With r2SCAN, we obtain for ReOF2 in Cc a mean atomic volume of 13.4 Å³ per atom. With r2SCAN, we obtain for YTiTaO6 in Cm a mean atomic volume of 12.9 Å³ per atom. With r2SCAN+rVV10, we obtain for HgIBr (mercury(II) bromide iodide) in C2/m a mean atomic volume of 35.6 Å³ per atom. With r2SCAN, we obtain for LiCoN in Pnma a mean atomic volume of 10.1 Å³ per atom. With r2SCAN+rVV10, we obtain for ReClF3 in P4/nmm a mean atomic volume of 17.0 Å³ per atom. With r2SCAN, we obtain for Ba2SrWO6 in R3 a mean atomic volume of 16.8 Å³ per atom. With r2SCAN, we obtain for CsSr2NpO6 in R3m a mean atomic volume of 17.8 Å³ per atom. Calculations on GdCu in Pm-3m with PBE yield a mean atomic volume of 21.7 Å³ per atom. Experiment gives it a volume of 21.47 Å³/atom (diffraction). Calculations on K2ZrGe2O7 in C2/c with r2SCAN yield a mean atomic volume of 14.5 Å³ per atom. Experimentally, it has a volume of 14.42 Å³/atom (diffraction). Calculations on massicot (lead(II) oxide) with optB86b-vdW yield a mean atomic volume of 19.5 Å³ per atom. As measured, it has a volume of 19.30 Å³/atom (diffraction). With r2SCAN, we obtain for HfZrAuZn in P4/nmm a mean atomic volume of 19.3 Å³ per atom. With PBE, we obtain for K2Ag2GeS4 in Fddd a mean atomic volume of 26.1 Å³ per atom. In experiments on K2Ag2GeS4 (C2/c), the volume is 24.66 Å³/atom (diffraction). Calculations on Hf2Ni3Si8 in Amm2 with r2SCAN yield a mean atomic volume of 14.2 Å³ per atom. Calculations on Na2BeGe3 in Pmm2 with r2SCAN+rVV10 yield a mean atomic volume of 21.1 Å³ per atom. Calculations on CsCrO3F (cesium fluorochromate) in Cc with r2SCAN yield a mean atomic volume of 19.5 Å³ per atom. With r2SCAN, we obtain for Sr2GaMoO6 in R-3 a mean atomic volume of 12.1 Å³ per atom.